Task: estimate the r2SCAN meta-GGA result for HgPb2I2Cl2 in Cm, no. 8.
Answer: ΔH_f -0.93 eV atom⁻¹

Task: estimate the r2SCAN meta-GGA result for Mn2GeS4 in I-42m, no. 121 (remark: doubtful: it relaxed to a cell whose proportions differ from the given one's by over 8%).
Answer: average volume per atom 22.9 Å³/atom
In experiments on Mn2GeS4 (Pnma), the volume is 20.55 Å³/atom (diffraction).

Task: estimate the r2SCAN+rVV10 result for BaPb2SnTe4 in P4/mmm, no. 123.
Answer: ΔH_f -0.79 eV atom⁻¹

Q: What does Stillinger-Weber (force field) give for CdHg5S2Se4 in P1, no. 1?
A: The bulk elastic modulus is 56 GPa.

Q: What does WC give for HfZrRu2Sn2 in P-4m2, no. 115 (remark: doubtful: it includes the strain energy of another functional's geometry)?
A: The ΔH_f is -0.34 eV atom⁻¹.

Q: What does DD-r2SCANH give for GaAl2N2P in P21, no. 4?
A: The calculated direct gap E_g,dir is 4.164 eV.

Task: estimate the HISS result for Heusler TiFe2Sn in Fm-3m.
Answer: calculated energy gap 2.18 eV

Task: estimate the BEEF-vdW result for Hf2SiC in P63/mmc (remark: without LO-TO splitting).
Answer: highest Γ-point phonon frequency 576 cm⁻¹